Computed values

HLE16 predicts that ordered Ga$_{0.375}$Al$_{0.625}$P (space group #160) has a computed band gap of 2.53 eV. hybrid DFT (HSE06) gives Hg$_3$Cd$_2$STe$_4$ (space group #8) (-0.8% uniaxial strain along [010]) a computed band gap of 0.35 eV. evGW@r2SCAN gives aluminum arsenide (space group #136) a computed band gap of 2.32 eV. Measurements on AlAs (zincblende, F-43m) find a band gap of 2.15 eV (300 K, indirect, excitonic gap, photoluminescence). AM05 predicts that TaCrBa$_2$SO$_5$ (space group #107) (remark: not the ground state) has a computed band gap of 0.78 eV. HSEsol predicts that TiMo2Ru3 (space group P4/mmm) (on the lattice of TiTa2Ru3) has a computed band gap of 0.00 eV. DFT (r2SCAN) predicts that SnSi3Ge4 (space group Pm) has a computed band gap of 0.54 eV. optB86b-vdW predicts that cubic GaMn$_3$ (space group #225) has a computed band gap of 0.00 eV. Experiment gives GaMn3 (tetragonal DO22, I4/mmm) a band gap of 0 eV (a metal, no gap). GW (G₀W₀@HSE06) gives SnCdLiNaS$_3$Se (space group #1) a computed band gap of 3.31 eV. hybrid DFT (HSE06) gives Rb$_4$HClBr$_2$ (space group #10) a computed band gap of 4.48 eV. DFT (r2SCAN) gives BaTaNO2 (space group P4mm) (remark: doubtful: two programs disagree under PBEsol) a computed band gap of 1.74 eV. When BaTaNO2 (cubic perovskite, Pm-3m) is measured, the band gap is 1.8 eV (powder, diffuse reflectance). hybrid DFT (HSE06) gives BaSnO3 (space group Cmcm) a computed band gap of 3.60 eV. In experiments on BaSnO3 (perovskite, Pm-3m), the band gap is 3.0 eV (approximate). hybrid DFT (HSE06) gives intermetallic TaVW$_4$Mo$_2$ (space group #115) a computed band gap of 0.00 eV. HSE06+D3 gives B2BrI5 (space group Pm) a computed band gap of 3.71 eV. hybrid DFT (HSE06) gives ordered Hg$_{0.5}$Zn$_{0.5}$O (space group #122) (on the lattice of CdZnO2) a computed band gap of 0.30 eV. hybrid DFT (HSE06) predicts that NaAlHfO4 (space group I-4) (on the lattice of NaAlVO4) has a computed band gap of 6.07 eV. PBEsol+D3(BJ)-ATM gives Heusler TiPd2Sn (space group Fm-3m) a computed band gap of 0.00 eV.